DFT results

## zinc-blende GaP (F-43m)
GFN1-xTB (tight binding) results
bulk modulus: 69 GPa
measured: bulk modulus 90 GPa (zincblende, 300 K)

## NiPd2IrSi2 (P3m1), (11-20) facet, 4.0 Å film
PBEsol results
electron work function: 4.87 eV

## Mg2Si (Fm-3m), (110) surface, 4.5 Å film
r2SCAN results
mean nearest-neighbour distance: 2.667 angstrom
film thickness (nucleus to nucleus): 2.135 angstrom
closest atom–atom distance: 2.667 angstrom

## wurtzite ZnTe (P63mc), (10-10) surface, 11.1 Å film
PBE results
remark: doubtful: it includes the strain energy of another functional's geometry
surface energy: 0.21 J/m2
measured: ZnTe (F-43m): surface energy 0.56 J/m² ((110) face, fracture energy, fracture experiments)

## Hg3BiSbS2Cl8 (Cm)
SCAN results
remark: doubtful: it includes the strain energy of another functional's geometry
ΔE_f: -0.78 eV per atom

## vacancy-ordered double perovskite K2PtBr6 (Fm-3m)
PBE results
unit-cell parameter a: 10.54 angstrom
D_calc: 4.273 g/cc
mean nearest-neighbour distance: 2.774 angstrom
closest atom–atom distance: 2.502 angstrom
measured: a = 10.27 Å (K2PtCl6 type, cubic, X-ray powder diffraction), density 4.66 g/cm³ (297 K)

## SnSi3O8 (P2)
SevenNet-l3i5 (machine-learned potential) results
cell volume per atom: 8.9 A^3/atom

## Cu8O2SeS (F-43m)
PBEsol results
D_calc: 5.564 g/cc
mean nearest-neighbour distance: 1.885 angstrom
unit-cell parameter a: 9.196 angstrom
mean separation ⟨d⟩ between sulfur and its 4 closest neighbors: 2.124 angstrom
mean separation ⟨d⟩ between selenium and its 4 closest neighbors: 2.176 angstrom

## K3CsSe2S4 (Cm)
optB88-vdW results
remark: doubtful: it includes the strain energy of another functional's geometry
energy of mixing ΔE_mix (reference states: CsK3Se6 and CsK3S6, both in space group Cm): -5.525 meV/atom

## MgCuAl2 (Cmcm)
PBEsol results
unit-cell parameter a: 3.961 angstrom
cell parameter along the b axis: 9.243 angstrom
c-axis lattice parameter: 7.076 angstrom
measured: a = 4.012, b = 9.265, c = 7.124 Å (diffraction, on the paper's own axes)

## V2CAs MAX phase, (11-20) facet, 7.7 Å film
PBEsol results
electronic density of states near the Fermi level (within about 0.2 eV): 0.873 states/eV per atom

## Cu2O (Pn-3m), neutral O(i), 24-atom cell
PBEsol+D3(BJ) results
remark: doubtful: the moment doesn't fit the electron count, so bands are partly filled on this k-mesh
total magnetic moment per cell: 1.748 μB
highest spin magnetic moment among all atomic sites: 0.335 μB

## Al2PSb (Cm), (010) facet, 10.4 Å film
HSE06@PBE results
ionization potential (IP): 5.57 eV

## Ge2BiSbTe5 (Cm), (010) facet, 9.1 Å film
WC results
calculated minimum direct energy gap: 0.161 eV

## HfBa2O4 (I4/mmm), (001) facet, 6.8 Å film
PBE results
mean nearest-neighbour distance: 2.324 angstrom
film thickness (nucleus to nucleus): 4.177 angstrom
closest atom–atom distance: 2.089 angstrom

## SnPbSe3 (R3m)
rev-vdW-DF2 results
cell volume per atom: 27.2 A^3/atom

## In2TeS (Pmn2_1), (100) facet, 8.4 Å film
revTPSS results
ionization potential (IP): 5.34 eV

## hcp La (P6_3/mmc), (0001) facet, 8.9 Å film
r2SCAN results
surface energy: 0.80 J/m2

## W3Ge2Si4 (C2/m)
MACE-MPA-0 (machine-learned potential) results
lowest ω_opt(Γ) (< 0 if imaginary): 125.9 cm⁻¹

## Na3As-type Na3Sb
MACE-MPA-0+D3(BJ) (machine-learned potential) results
ΔE_f: -0.44 eV per atom
measured: formation enthalpy -47.2 kcal/mol, or -0.512 eV/atom (Na3Bi type, 298 K)

## ZnMgSe2 (R-3m), (10-10) facet, 5.5 Å film
r2SCAN+rVV10 results
EA: 3.96 eV

## GeSi2N4 (P2_1/m)
HSE06 results
calculated largest spacing between adjacent energy levels near the Fermi level: 5.149 eV
calculated ε(lowest unoccupied) − ε(highest occupied): 5.149 eV

## full-Heusler GaMnCo2
PBEsol results
cell volume per atom: 11.3 A^3/atom

## NiFeP4 (P2/m), (110) facet, 7.5 Å film
r2SCAN results
remark: doubtful
electronic density of states near the Fermi level (within about 0.2 eV): 0.352 states/eV per atom

## Au2Pt3Ag (C2), Li(Pt) (site 2 of 3), 16.7% Li
r2SCAN results
unit-cell parameter a: 4.926 angstrom
cell parameter along the b axis: 8.525 angstrom
c-axis lattice parameter: 4.886 angstrom
⟨d_NN⟩ (dopant site, 12-fold coordination): 2.816 angstrom
change in average atomic volume: -1.183 %

## Sc6AlGa3N10 (Amm2)
r2SCAN results
cell volume per atom: 10.6 A^3/atom

## Hf2GeSiO8 (I-4), neutral V(O) (next to 1 Si), 24-atom cell, from the pure elements
SCAN results
remark: doubtful: it includes the strain energy of another functional's geometry
formation energy E_f: 6.45 eV

## Al2CuCo (Pmn2_1), (100) facet, 6.2 Å film
PBEsol results
mean nearest-neighbour distance: 2.426 angstrom
film thickness (nucleus to nucleus): 4.387 angstrom
closest atom–atom distance: 2.327 angstrom

## BiSbSe2Te (R3m), 2D form, 3 layers
HSE06 results
calculated minimum direct energy gap: 0.366 eV
measured: bulk BiSbSe2Te (tetradymite solid solution, R-3m): band gap 0.3 eV (77 K, scanning tunneling spectroscopy)

## Sn3N4 (I4_1/amd), Sb(Sn) (4-fold site), 1 in 12
PBEsol results
calculated ε(lowest unoccupied) − ε(highest occupied): 0.000 eV

## Si2Ge5C (P-42m)
PBE results
ΔE_f: 0.31 eV per atom

## SnSi2Ge3 (P3m1), neutral Ge(Si) (site 2 of 2), 24-atom cell, from the pure elements
optB88-vdW results
remark: doubtful: it includes the strain energy of another functional's geometry
formation energy E_f: -0.10 eV